First-principles data

Q: What does CHGNet 0.3.0 (machine-learned potential) give for Sn₂MnO₄ (Fmmm) (remark: doubtful: it relaxed to a cell whose proportions differ from the given one's by over 8%)?
A: The maximum phonon frequency at Γ (simulation cell) is 616.1 cm-1.

Task: estimate the r2SCAN meta-GGA result for Th₂AsN₂ (I4/mmm) (under 2 GPa pressure).
Answer: density of states N(E) averaged over approximately EF ± 0.2 eV 0.588 states/eV per atom

Task: estimate the DFT (PBEsol) result for PdNi₂Si₆ (I4/mmm) (under 4.5 GPa pressure).
Answer: lattice parameter a 3.794 Å, c-axis length 16.98 Å, calculated density 5.329 g/cc, mean nearest-neighbour distance 2.338 Å and mean distance between the palladium site and the 8 closest atoms 2.461 Å

Q: What does CHGNet 0.3.0 (machine-learned potential) give for CsCl-type VFe?
A: The volume is 12 Å³ per atom.
When VFe (Pm-3m) is measured, the volume is 12.32 Å³/atom (diffraction).

Task: estimate the mBJ result for ScAl₃O₆ (Cm).
Answer: calculated band gap Eg 5.4 eV

Task: estimate the optB88-vdW result for Mo₂Ti₂S₇Se (P3m1) (remark: doubtful: it includes the strain energy of another functional's geometry).
Answer: E_f -1.1 eV atom⁻¹

Task: estimate the PET-OMAD-S (machine-learned potential) result for RuCuAl4 (P4/mmm).
Answer: second-order elastic constant C44 51.59 GPa

Task: estimate the DFT (PBEsol) result for ScAlO₃ (R3c) (-2.4% axial strain in the [0001] direction).
Answer: volume 10 Å³ per atom
As measured, unstrained ScAlO3 (Pnma) has a volume of 9.30 Å³/atom (293 K, diffraction).

Task: estimate the DFT (PBE) result for BaSrMg₄Bi₄ (P3̄m1) (+2.4% axial strain in the [11̄00] direction).
Answer: calculated direct band gap 0.297 eV

Task: estimate the GLLB-SC result for an atomically thin sheet of SnPtS₂Se₂ (both in-plane lattice constants changed by +2.4%) (remark: doubtful).
Answer: electron effective mass 0.56 m0

Q: What does DFT (PBEsol) give for CuCNSe (R3m) (constrained to the CuCNS lattice)?
A: The mean nearest-neighbour distance is 1.483 Å and the Se-site bond distance averaged over the first neighbor shell is 1.791 Å.

Task: estimate the PET-OMat-S+D3(BJ) (machine-learned potential) result for PbHgTe₂ (P3m1).
Answer: E_f 0.0 eV atom⁻¹

Task: estimate the PET-MAD-S 1.6 (machine-learned potential) result for RhTe (P63/mmc).
Answer: volume 20 Å³ per atom
In experiments on it, the volume is 19.51 Å³/atom (diffraction).

Q: What does DFT-LDA give for SrMg4Ti (P-6m2)?
A: The calculated band gap Eg is 0.0 eV.

Task: estimate the mBJ result for spinel CoRh₂O₄ ((001) in-plane biaxial strain of -1%).
Answer: net spin moment 0.0 μB per atom

Q: What does PW91 give for CrFeRh₄Ge₂ (R3̄m)?
A: The net spin moment is 1.0 μB per atom.